Simulation summary

orthorhombic Ba$_{2}$CaCr$_{2}$O$_{7}$ in #63 by PBE+U => net magnetization 0.33 μB per atom
hexagonal lithium iron(III) oxide (LiFeO$_{2}$) in #186, +1.5% biaxial strain in the (0001) plane, other dimensions held by GGA-PBE (remark: not the ground state) => net magnetization 1.21 μB per atom
monoclinic S4 V1 W1 in P21/c, #14, at 5 GPa by r²SCAN => net magnetization 0.53 μB per atom
WCoBa2O6 in Fm-3m, cubic by PBE+U => net magnetization 0.30 μB per atom; vs experimental value: saturation moment per atom 0.21 μB (in a saturating field, 1.6 K, pulsed-field magnetization)
tetragonal CoNiSi$_{2}$ in #123, on the lattice of CoPtSi2 by GGA-PBE => net magnetization 0.12 μB per atom
rhombohedral manganese(III) oxide (Mn$_{2}$O$_{3}$) in #167, spins ferromagnetic by revPBE+U => net magnetization 1.60 μB per atom
orthorhombic MoMn in #65 by MS2 => net magnetization 0.66 μB per atom
tetragonal Ag1 Mn3 N1 in P-4m2, #115, -1% (001) biaxial strain by GGA-PBEsol => net magnetization 0.00 μB per atom
wüstite (iron(II) oxide), +2% biaxial strain in the (001) plane by DFT-LDA => net magnetization 1.89 μB per atom
tetragonal Ni$_{9}$GaAl$_{2}$ in #123, +3% uniaxial strain along [100], other dimensions held by DFT-LDA => net magnetization 0.11 μB per atom
cubic Mn$_{3}$AlB in #221, at 10 GPa by GGA-PBE => net magnetization 1.10 μB per atom
La2FeCo17Ge8 in Fmmm by GGA-PBE => net magnetization 0.57 μB per atom
HfFe6Ga6 in Immm, +1.5% biaxial strain in the (001) plane by LAK => net magnetization 1.09 μB per atom
cubic terbium dihydride (TbH$_{2}$) in #225, -1.5% biaxial strain in the (111) plane by GGA-PBEsol (remark: not the ground state) => net magnetization 1.97 μB per atom
orthorhombic RbSrMnO$_{3}$ in #64 by r²SCAN => net magnetization 0.67 μB per atom
monoclinic HfMoTi$_{2}$O$_{8}$ in #3 by GGA-PBE => net magnetization 0.15 μB per atom
MnFe3N in Pm-3m by DFT-LDA => net magnetization 1.98 μB per atom
orthorhombic CoNi$_{3}$B$_{2}$ in #42 by r²SCAN => net magnetization 0.26 μB per atom
SrPbRu2O6 in Pmn21 by GGA-PBE => net magnetization 0.36 μB per atom
AgNiW2O8 in C2/c by r²SCAN => net magnetization 0.16 μB per atom
monoclinic cuprous chromite (CuCrO$_{2}$) in #12, +2.4% uniaxial strain along [001], other dimensions held by LDA+U => net magnetization 0.00 μB per atom
Li2MnO2 in P-3m1 by PBEsol+U => net magnetization 1.00 μB per atom
tetragonal MnCuCd$_{2}$ in #123, +2.4% biaxial strain in the (001) plane, other dimensions held by DFT-LDA => net magnetization 0.99 μB per atom
tetragonal Co$_{7}$PtPd$_{6}$ in #123 by vdW-DF2 => net magnetization 1.10 μB per atom